Computed values

* Ti$_2$HfNi in P4/mmm, no. 123: r2SCAN atomic volume 16.3 Å^3/atom
* Na2MgGeSe4 in I-4, at 1 GPa: DD-r2SCANH calculated E$_g$ 3.76 eV
* ZrRh$_2$Zn in Fm$\bar{3}$m, no. 225: PBEsol+DMFT maximum PM-phase persistent d-shell moment 0.000 μB, max. d-shell μ$_{inst}$ 1.161 μB, quasiparticle mass enhancement factor m*/m$_b$ 1.048
* RuPt$_2$Zn in I$\bar{4}$m2, no. 119: PBEsol+DMFT maximum PM-phase persistent d-shell moment 0.289 μB, max. d-shell μ$_{inst}$ 1.562 μB, quasiparticle mass enhancement factor m*/m$_b$ 1.188
* iron monosilicide (FeSi) in Pm$\bar{3}$m, no. 221, +2% biaxial (110) strain at constant perpendicular cell length: LDA (remark: without LO-TO splitting) highest optical phonon frequency at Γ 322 cm-1; vs experimental value: unstrained FeSi (cubic B20, P213): highest zone-centre phonon = 436 cm⁻¹ (Raman scattering)
* BaMgO$_2$ in P3$_1$21, no. 152: vdW-DF-cx (remark: doubtful: it includes the strain energy of another functional's geometry) enthalpy of formation -2.77 eV/atom
* Ni$_2$AgSb in Fm$\bar{3}$m, no. 225, lattice parameters set to Ni$_2$CuSb values: MACE-MPA-0 (machine-learned potential) lowest Γ-point phonon frequency excluding acoustic modes (imaginary reported as negative) 176.4 cm-1
* BaSrZnAsSb in Pm: HSE06 highest phonon frequency at q = 0 for the cell used in the calculation 254.6 cm-1, ΔE$_{mix}$ vs. P21/m Ba$_2$ZnAsSb and P21/m Sr$_2$ZnAsSb 3.907 meV/atom
* ZrSi$_2$C$_3$ in I$\bar{4}$m2, no. 119: HSE06 (remark: doubtful: it includes the strain energy of another functional's geometry) enthalpy of formation -0.05 eV/atom
* BaAg$_2$HfS$_4$ in I222, no. 23: PBEsol m$_e$* 0.63 mₑ
* HfZr$_4$TaN$_6$ in P3m1, no. 156: r2SCAN+SOC atomic volume 11.7 Å^3/atom
* LaCu2P2 in P-3m1: r2SCAN intrinsic resistivity at 300 K 23.0 μΩ-cm
* Ti$_2$MoPt in Fm$\bar{3}$m, no. 225, lattice parameters set to Hf$_2$MoPt values: SevenNet-l3i5 (machine-learned potential) lowest Γ-point phonon frequency excluding acoustic modes (imaginary reported as negative) -27.77 cm-1
* IrCuGa4 in P4/mmm: PET-OMAD-S (machine-learned potential) lowest Γ-point phonon frequency excluding acoustic modes (imaginary reported as negative) 79.43 cm-1
* SiSSe in Ima2, no. 46, at a pressure of 4 GPa: DD-r2SCANH calculated E$_g$ 3.34 eV
* ordered Ga$_{0.25}$Al$_{0.75}$N in R3m, no. 160: PBEsol atomic volume 10.7 Å^3/atom
* In$_2$Sc$_3$P$_2$N$_3$ in C2/m, no. 12: HSE12s (remark: doubtful: it includes the strain energy of another functional's geometry) ΔE$_{mix}$ vs. C2/m In$_2$Sc$_3$N$_5$ and C2/m In$_2$Sc$_3$P$_5$ 250.4 meV/atom
* ScAuO$_2$ in R$\bar{3}$m, no. 166, +1% equibiaxial strain in (0001): HSE06 calculated direct gap E$_g$,dir 3.068 eV
* Lu$_2$PdZnO$_6$ in R$\bar{3}$, no. 148: r2SCAN+rVV10 m$_e$* 2.33 mₑ
* Cs$_3$SO$_4$F in P$\bar{4}$3m, no. 215: PBEsol+D4 atomic volume 22.3 Å^3/atom
* AuSb in P2$_1$/m, no. 11: HSE12s density of electronic states g(E) within roughly 0.2 eV on either side of the Fermi level 0.368 states/eV per atom, Fermi-surface average of v$_F$ 11.74 10⁵ m/s
* ordered K$_{1.25}$Li$_{0.75}$O in P$\bar{4}$3m, no. 215: rMGGAC calculated E$_g$ 2.80 eV
* Ba$_3$SrAsBiO in Imm2, no. 44: r2SCAN calculated E$_g$ 0.81 eV
* Ba$_3$Ca$_2$Bi$_2$O$_2$ in P$\bar{4}$m2, no. 115: vdW-DF3-opt2 calculated E$_g$ 0.36 eV